DFT results

Compound	Symmetry	System	Method	Calculated band gap [eV]	experimental value
MoCu	P4/nmm	-	AM05	0.00	-
NiAuSi4	P4/mmm	-	PBEsol	0.00	-
δ-NbN	-	constrained to the HfN lattice	revPBE	0.00	unstrained NbN (Fm-3m): band gap = 0 eV (a metal, no gap)
HfZrO4	Pc	-	r2SCAN	4.49	-
chalcopyrite ZnSiAs₂	-	-2% biaxial strain parallel to (100)	HSE06@PBE	1.56	unstrained ZnSiAs2 (chalcopyrite, I-42d): band gap = 1.7 eV (298 K)
KCu4In6	P-6m2	-	LDA	0.00	-
Mg₃HgO₄	Cmmm, orthorhombic	-2.25% biaxial strain parallel to (100)	HSE06@PBE	2.30	-
MgHgZnO₃	P3m1, trigonal	-	PBEsol	0.00	-